{"formula": "In2Te2S", "sg": "Cm, monoclinic", "xc": "PBE", "volume [Å³/atom]": 35}
{"formula": "Zr3CP", "sg": "R3c", "xc": "PBE", "volume [Å³/atom]": 18}
{"formula": "PdNi4", "sg": "C2/m, monoclinic", "xc": "PET-OMat-S (machine-learned potential)", "volume [Å³/atom]": 12}
{"formula": "V2TaMoC4", "sg": "C2/m, monoclinic", "xc": "r2SCAN", "volume [Å³/atom]": 10}
{"formula": "c-boron nitride", "xc": "r2SCAN", "volume [Å³/atom]": 6, "experiment": "volume = 5.91 Å³/atom (diffraction)"}
{"formula": "HgCdSeTe", "sg": "R3m", "xc": "PBE", "volume [Å³/atom]": 33}
{"formula": "CoAgAs4", "sg": "R-3m", "xc": "PBE", "volume [Å³/atom]": 19}
{"formula": "cesium triiodide", "sg": "Pnma, orthorhombic", "xc": "PET-OMat-S (machine-learned potential)", "volume [Å³/atom]": 54, "experiment": "volume = 47.45 Å³/atom (diffraction)"}